We ran r2SCAN50 on a Sb atom occupying a Bi lattice site in eulytite (bismuth orthosilicate) (substituted fraction x = 1/8) and found that its computed largest eigenvalue gap in the neighborhood of the Fermi level is 8.243 eV and its computed HOMO-LUMO gap is 8.243 eV. Experiment gives undoped Bi4Si3O12 (I-43d) an optical gap of 4.35 eV (single crystal, transmission cut-off wavelength).
When Zr substituting for Ti in TiSi2C3 (space group P3m1) (1 in 9) is calculated with ωB97X, the computed largest eigenvalue gap in the neighborhood of the Fermi level is 6.082 eV and the computed HOMO-LUMO gap is 6.082 eV.
We ran HSE on a neutral In vacancy in In2ScN3 (space group Immm) (periodic cell with 30 atoms) (remark: doubtful: the moment doesn't fit the electron count, so bands are partly filled on this k-mesh) and found that its computed largest eigenvalue gap in the neighborhood of the Fermi level is 1.208 eV, its computed HOMO-LUMO gap is 0.000 eV, its total magnetic moment per cell is 2.75 μB and its maximum atom-resolved spin moment is 0.525 μB.
We ran HSE on Al substituting for Cd (site 1 of 2) in CdSbO3 (space group R3) (1 in 8) and found that its computed largest eigenvalue gap in the neighborhood of the Fermi level is 2.080 eV and its computed HOMO-LUMO gap is 0.000 eV.
We ran DFT-LDA on BiLi6KO6 (space group R-3m) and found that its computed largest eigenvalue gap in the neighborhood of the Fermi level is 2.562 eV and its computed HOMO-LUMO gap is 1.755 eV.
We ran r²SCAN on AgHg2AlTe4 (space group I-42m) and found that its computed largest eigenvalue gap in the neighborhood of the Fermi level is 0.495 eV and its computed HOMO-LUMO gap is 0.495 eV.
When 6H-perovskite Ru2CaBa3O9 is calculated with GW (G0W0@r2SCAN) (remark: not the ground state; doubtful: a missing or small moment may come from starting with too little spin, or none), the computed largest eigenvalue gap in the neighborhood of the Fermi level is 1.724 eV and the computed HOMO-LUMO gap is 1.724 eV.
When a neutral Se vacancy (next to 1 In and 3 Mg) in Mg2CuInSe4 (space group Cm) (32-atom cell) is calculated with HSEsol (remark: doubtful), the computed largest eigenvalue gap in the neighborhood of the Fermi level is 0.806 eV.
When an As atom occupying a P lattice site in AgScP2O7 (space group C2) (substituted fraction x = 1/6) is calculated with HSE, the computed largest eigenvalue gap in the neighborhood of the Fermi level is 4.548 eV and the computed HOMO-LUMO gap is 4.548 eV.
When CdZn3STe3 (space group Pmm2) is calculated with HSE, the computed largest eigenvalue gap in the neighborhood of the Fermi level is 1.450 eV and the computed HOMO-LUMO gap is 1.450 eV.
When Ba3SeO6 (space group R-3) is calculated with DD-RSH-CAM, the computed largest eigenvalue gap in the neighborhood of the Fermi level is 6.168 eV and the computed HOMO-LUMO gap is 6.168 eV.
We ran N12-SX on a neutral P-on-As antisite (site 2 of 3) in Ga7P3As3Sb (space group Cm) (42-atom cell) and found that its computed largest eigenvalue gap in the neighborhood of the Fermi level is 0.681 eV and its computed HOMO-LUMO gap is 0.681 eV.
When a neutral Se interstitial in ZrCu2Sr2Se5 (space group C2/m) (periodic cell with 30 atoms) is calculated with mTASK, the computed largest eigenvalue gap in the neighborhood of the Fermi level is 0.856 eV and the computed HOMO-LUMO gap is 0.856 eV.
When a Fe atom occupying a Si lattice site in orthorhombic silicon disulfide (substituted fraction x = 1/16) is calculated with r²SCAN, the computed largest eigenvalue gap in the neighborhood of the Fermi level is 1.246 eV and the computed HOMO-LUMO gap is 0.507 eV.
We ran GW (G0W0@r2SCAN) on a neutral Co vacancy in CoCsC4O4 (space group I-4) (periodic cell with 40 atoms) and found that its computed largest eigenvalue gap in the neighborhood of the Fermi level is 2.998 eV and its computed HOMO-LUMO gap is 2.414 eV.
We ran HSE on a Cs atom occupying a Rb lattice site in Tl2LaRbBr6 (space group R3) (substituted fraction x = 1/4) and found that its computed largest eigenvalue gap in the neighborhood of the Fermi level is 4.840 eV and its computed HOMO-LUMO gap is 4.840 eV.
We ran M11 on Al4P2AsSb (space group P3m1) and found that its computed largest eigenvalue gap in the neighborhood of the Fermi level is 5.465 eV and its computed HOMO-LUMO gap is 5.465 eV.
We ran r²SCAN on a neutral O vacancy (site 7 of 9) in LuLa5O9 (space group P3m1) (periodic cell with 45 atoms) and found that its computed largest eigenvalue gap in the neighborhood of the Fermi level is 3.675 eV and its computed HOMO-LUMO gap is 0.565 eV.
When CdCuAgSiS4 (space group I-4) is calculated with HSE, the computed largest eigenvalue gap in the neighborhood of the Fermi level is 2.124 eV and the computed HOMO-LUMO gap is 2.124 eV.
We ran HSE on a Zr atom occupying a Ta lattice site in NbTa3K4O12 (space group Im-3m) (substituted fraction x = 1/6) and found that its computed largest eigenvalue gap in the neighborhood of the Fermi level is 3.076 eV, its computed HOMO-LUMO gap is 0.000 eV and its maximum atom-resolved spin moment is 0.072 μB.
We ran HSE on AlAg2KF6 (space group R-3) and found that its computed largest eigenvalue gap in the neighborhood of the Fermi level is 4.542 eV and its computed HOMO-LUMO gap is 4.542 eV.
When a H atom occupying a F lattice site in GaTlK2F6 (space group R-3) (substituted fraction x = 1/18) is calculated with HSE, the computed largest eigenvalue gap in the neighborhood of the Fermi level is 5.328 eV and the computed HOMO-LUMO gap is 5.328 eV.
We ran HSE12s on NaBH3 (space group P-1) and found that its computed largest eigenvalue gap in the neighborhood of the Fermi level is 5.881 eV and its computed HOMO-LUMO gap is 5.881 eV.
We ran revM06 on ZrCs2Br5I (space group I4mm) and found that its computed largest eigenvalue gap in the neighborhood of the Fermi level is 5.015 eV and its computed HOMO-LUMO gap is 5.015 eV.
We ran HSE12 on a sheet of Ag2HfCl6 and found that its computed largest eigenvalue gap in the neighborhood of the Fermi level is 4.563 eV and its computed HOMO-LUMO gap is 4.563 eV.
When Zn4S3Te (space group R3m) is calculated with PBE0, the computed largest eigenvalue gap in the neighborhood of the Fermi level is 1.769 eV and the computed HOMO-LUMO gap is 1.769 eV.
When a Hf atom occupying a Bi lattice site in a sheet of Bi2NiF8 (substituted fraction x = 1/6) is calculated with r²SCAN (remark: not the ground state), the computed largest eigenvalue gap in the neighborhood of the Fermi level is 1.765 eV and the computed HOMO-LUMO gap is 0.031 eV.
We ran r²SCAN on a W atom occupying a Cd lattice site in greenockite (cadmium sulfide) (substituted fraction x = 1/18) (remark: doubtful) and found that its computed largest eigenvalue gap in the neighborhood of the Fermi level is 1.807 eV. When undoped CdS (P63mc) is measured, the band gap is 2.58 eV (at 1.3 K).
We ran SCAN+rVV10 on an O atom occupying a F lattice site in NiCrF6 (space group R-3) (substituted fraction x = 1/24) and found that its computed largest eigenvalue gap in the neighborhood of the Fermi level is 0.898 eV and its computed HOMO-LUMO gap is 0.268 eV.
When neutral antisite Ge on the Li sublattice (site 2 of 2) in PbLi2GeCl6 (space group R3) (periodic cell with 40 atoms) is calculated with HSE, the computed largest eigenvalue gap in the neighborhood of the Fermi level is 3.423 eV, the computed HOMO-LUMO gap is 0.474 eV, the total magnetic moment per cell is 1 μB and the maximum atom-resolved spin moment is 0.102 μB.
We ran DD-PBE0 on cubic perovskite barium zirconate and found that its computed largest eigenvalue gap in the neighborhood of the Fermi level is 5.193 eV and its computed HOMO-LUMO gap is 5.193 eV. Measurements on BaZrO3 (Pm-3m) find a band gap of 4.97 eV (powder, 295 K, diffuse reflectance).
We ran DD-r2SCANH on an As atom occupying a Ga lattice site in InGaZnO4 (IGZO) (space group R3m) (substituted fraction x = 1/4) and found that its computed largest eigenvalue gap in the neighborhood of the Fermi level is 2.472 eV and its computed HOMO-LUMO gap is 2.472 eV. In experiments on undoped InGaZnO4 (R-3m), the band gap is 3.27 eV (powder, optical gap).